Computed values

* tetragonal Hf₃Te₂ in I4/mmm, No. 139, uniaxial strain ∥ [100]: +2.25%: rVV10 atomic volume 25.6 A^3/atom
* γ-TeO₂ in P2₁2₁2₁, No. 19, uniaxial strain ∥ [001]: -1%: r²SCAN atomic volume 15.6 A^3/atom [observed: unstrained TeO2 (P212121): volume = 15.23 Å³/atom (diffraction)]
* hexagonal V₂CSb in P6₃/mmc, No. 194, ε_biax = +3% in the (0001) plane: HSE atomic volume 13.8 A^3/atom
* monoclinic ordered Cd₀.₅Zn₀.₅Se₀.₅Te₀.₅ in Cc, No. 9: GGA-PBEsol atomic volume 27.9 A^3/atom